With r²SCAN, we obtain for triclinic AgCFHgO3 in #1 a volume of 13.1 Å³ per atom.

Calculations on RbIn4P2 in I4/mmm with PBEsol yield a formation energy of -0.10 eV per atom.

Calculations on rhombohedral La2MgO6Sn in #148 with DD-r2SCANH with spin-orbit coupling yield a calculated band gap of 7.09 eV.

Calculations on monoclinic CoP2 in #14 with r2SCAN, of the electrons alone, at long wavelengths yield a refractive index of 4.598 and a birefringence of 0.216.

With a Pourbaix diagram (r2SCAN, with tabulated energies of ions and oxides), we obtain for hexagonal Ga5PdSr3 in #189 (pH: 7) a driving force to decompose in water at pH 7 and 0 V of 2.04 eV per atom, a share of its atoms other than O and H that dissolve or leave as gas at pH 7 and 0 V of 33 % and a volume of the solids with oxygen that it turns into at pH 7 and 0 V, over its own of 0.5.

With r²SCAN, we obtain for Co2MnAl in Fm-3m a density of 7.31 g/cm³, a cohesive energy of 4.42 eV/atom and a states at Fermi level of 0.41 per eV per atom.

With r²SCAN, we obtain for tetragonal KMnSe2 in #119 a spin polarisation of the current of 100 %, a lowest plasma frequency of any direction of 1.49 eV, a highest plasma frequency of any direction of 2.76 eV, a resistivity times mean free path of 33.3 10⁻¹⁶ Ω m², a resistivity times mean free path, along the best axis of 25.5 10⁻¹⁶ Ω m² and a resistivity times mean free path, along the worst axis of 85.7 10⁻¹⁶ Ω m².

Calculations on orthorhombic AgAlO2 in #33 with r²SCAN yield a density of 5.44 g/cm³, an energy above competing phases of 83 meV/atom and a cohesive energy of 5.14 eV/atom.

Calculations on rhombohedral C2HfU in #166 with r²SCAN yield a formation energy of -0.66 eV per atom.

With phonons alone in r2SCAN, at 300 K, we obtain for tetragonal NNiSr in #131 a mean free path of electrons at 300 K in r2SCAN of 31.7 nm.

With r2SCAN+rVV10, we obtain for Cs2Se3 in Cmc21 a formation energy of -1.01 eV per atom.

Experimentally, As2CdSn (I-42d) has a density of 5.72 g/cm³ (chalcopyrite). Calculations on chalcopyrite As2CdSn in #122 with r2SCAN+rVV10 yield a density of 5.66 g/cm³, an energy above competing phases of -53 meV/atom and a cohesive energy of 2.91 eV/atom.